DFT results

According to DFT (r2SCAN), chalcopyrite In$_{0.5}$Ga$_{0.5}$Sb (remark: doubtful: it includes the strain energy of another functional's geometry) has an enthalpy of formation of -0.24 eV per atom.
According to hybrid DFT (HSE06), CdH2 (space group Fm-3m) has a calculated energy gap of 0.00 eV.
According to rev-vdW-DF2, a nanosheet of monoclinic ZrSn$_2$Se$_6$ (space group C2/m) (2 layers) has an average nearest-neighbor distance of 2.714 Å, a thickness d from the bottommost to the topmost atom of 9.409 Å and an average spacing between neighboring layers of 6.172 Å.
At the DFT-LDA level, Ga substituting for Si in MoSi (space group P213) (12.5% Ga) (remark: doubtful: the average over energy may be far from the value at the Fermi level itself, and can even change the other way) shows a density of states within about 0.4 eV of the Fermi energy of 0.638 states/eV per atom.
At the WC level, BaSr2HfTi2O9 (space group P-3m1) (remark: doubtful: it includes the strain energy of another functional's geometry) shows a ΔE$_{mix}$ vs. P-3m1 Ba$_3$HfTi$_2$O$_9$ and P-3m1 Sr$_3$HfTi$_2$O$_9$ of 4.453 meV atom⁻¹.
According to DFT (PBEsol), monoclinic Ru$_5$Rh$_2$ (space group C2/m) has a volume of 13.4 Å^3/atom.
At the DFT (r2SCAN) level, orthorhombic ordered Ge$_{0.375}$Si$_{0.625}$ (space group Amm2) shows an a-axis lattice constant of 3.905 Å, a b-axis lattice constant of 7.804 Å and a lattice constant c of 11.02 Å.
According to DFT (PBEsol), the (10-10) face of trigonal MnFeTe$_2$ (space group P-3m1) (10.6 Å film) has a magnetic moment of 1.26 Bohr magnetons per atom.
At the revTPSS level, the (110) face of diamond cubic elemental silicon (9.6 Å film, hydrogen-capped) shows an electron affinity (EA) of 3.75 eV.
According to r2SCAN+rVV10, the point defect V$_{\mathrm{Ga}}^{0}$ in rhombohedral ordered Al$_{1.5}$Ga$_{0.5}$O$_3$ (space group R-3) (40-atom cell) has a total spin moment per cell of 3 μ_B and a maximum local spin moment of 0.306 μ_B.
At the MS2 level, a nanosheet of monoclinic ordered GeS$_{0.5}$Se$_{0.5}$ (space group P2$_1$/m) (3 layers) shows an E$_{vac}$ − E$_{VBM}$ of 4.82 eV. Experiment gives GeS0.5Se0.5 (alloy, Pnma) an ionisation energy of 5.6 eV (XPS).
At the rev-vdW-DF2 level, a nanosheet of orthorhombic FeCoSeTe (space group Pmm2) (1 layer) (remark: doubtful) shows a WF of 4.00 eV.
At the DFT-LDA level, the (11-20) face of trigonal W$_2$Ag (space group P-3m1) (11.6 Å film) (remark: doubtful: it includes the strain energy of another functional's geometry) shows a surface formation energy of 2.80 J/m².
At the r2SCAN+D3(BJ) level, the point defect Pb$_{\mathrm{Al}}$ in tetragonal In$_2$AlSb$_3$ (space group I-4m2) (1 in 5) (remark: doubtful: it includes the strain energy of another functional's geometry) shows an energy of substitution of 1.06 eV.
According to DFT (PBEsol), the (100) face of monoclinic FeCo$_2$Pd$_2$ (space group C2/m) (10.9 Å film) has a magnetic moment of 1.43 Bohr magnetons per atom.
According to DFT (PBEsol), the point defect Sb$_{\mathrm{i}}^{0}$ in rhombohedral ordered In$_{0.8}$Ga$_{0.2}$Sb (space group R3m) (30-atom cell, from the pure elements) has an E$_{form}$ of 1.77 eV.
According to DFT (PBE), a (100) film of MnAlGe (about 10 Å thick, with Na for the outermost Mn) has a magnetic moment of 0.46 Bohr magnetons per atom.
At the DFT (PBEsol) level, tetragonal cadmium selenogallate (space group P-42m) shows a volume of 25.3 Å^3/atom. As measured, CdGa2Se4 (I-4) has a volume of 25.28 Å³/atom (diffraction).
According to rVV10, a sheet of GeCr2SiTe6 (space group R3) (2 layers) has a magnetic moment of 0.60 Bohr magnetons per atom.
According to HSE06@PBE, the (001) surface of alpha-cristobalite GeO2 (space group P41212) (10.8 Å film) has a calculated energy gap of 4.13 eV. When bulk GeO2 (rutile, P42/mnm) is measured, the band gap is 4.6 eV.
According to DFT (PBEsol), the (010) face of orthorhombic Y$_4$InN$_5$ (space group Immm) (4.8 Å film) has an E$_{vac}$ − E$_{VBM}$ of 3.42 eV.
At the DFT (PBEsol) level, monoclinic MnCoSb$_4$ (space group P2/m) shows a density of states within about 0.2 eV of the Fermi energy of 0.483 states/eV per atom, a spin polarisation of the electronic states near the Fermi level of -35.33 %, an arithmetic mean of the Voigt and Reuss shear moduli of 59.31 GPa, an aggregate Young's modulus Y (VRH) of 146.1 GPa and a maximum local spin moment of 2.042 μ_B.
According to DFT (PBEsol), Sb substituting for Hg in CdHgSSe (space group R3m) (under -1.5% of biaxial strain in the (0001) plane (on the ordered crystal's own axes), 1 in 7) has an a-axis lattice constant of 4.174 Å, a lattice constant c of 21.43 Å, a mean dopant–neighbour distance over the 4 closest atoms of 2.680 Å and a relative change in volume per atom of 2.162 %.
At the DFT (r2SCAN) level, the point defect V$_{\mathrm{Se}}^{0}$ (site 2 of 3) in rhombohedral Cd$_6$SSe$_5$ (space group R3) (24-atom cell) shows a calculated max. energy gap near E$_F$ of 1.532 eV and a calculated HOMO-LUMO gap of 1.532 eV.
At the optB86b-vdW level, a nanosheet of trigonal titanium disulphide (space group P-3m1) (4 layers) (remark: doubtful: the average over energy may be far from the value at the Fermi level itself, and can even change the other way) shows a density of states within about 0.2 eV of the Fermi energy of 0.169 states/eV per atom.
At the PBE+D3(BJ) level, the (11-20) face of trigonal Cd$_2$AsCl (space group P3m1) (4.5 Å film) (remark: doubtful: it includes the strain energy of another functional's geometry) shows a surface formation energy of 0.29 J/m².
At the PBE+D3(BJ) level, a sheet of ZrVS2Se2 (space group Pm) (1 layer) shows an average nearest-neighbor distance of 2.462 Å, a thickness d from the bottommost to the topmost atom of 3.137 Å, an a-axis lattice constant of 3.489 Å and a b-axis lattice constant of 6.042 Å.
At the rev-vdW-DF2 level, Br substituting for Te (site 1 of 2) in ε-GaTe (space group P-6m2) (1 in 16) shows an energy of substitution of 0.09 eV.
At the PET-OMAD-S (machine-learned potential) level, Ti3Nb2N5 (space group I4/mmm) (remark: without LO-TO splitting) shows a top zone-centre optical mode of 618 cm^-1.
At the DFT (PBE) level, the (100) face of orthorhombic ordered Sn$_{0.5}$Ge$_{0.5}$O$_2$ (space group Pmn2$_1$) (9.2 Å film) (remark: doubtful: it includes the strain energy of another functional's geometry) shows a surface formation energy of 1.39 J/m².
At the DFT-LDA level, the (001) surface of Ag (space group Fm-3m) (8.3 Å film) (remark: doubtful: it includes the strain energy of another functional's geometry) shows a surface formation energy of 1.24 J/m². When Ag (Fm-3m) is measured, the mean surface energy is 1.14 J/m² (crystal-vapor).
At the DFT (PBE) level, the (001) face of orthorhombic CoNi$_2$Si$_6$ (space group Immm) (22.9 Å film) shows a WF of 4.79 eV.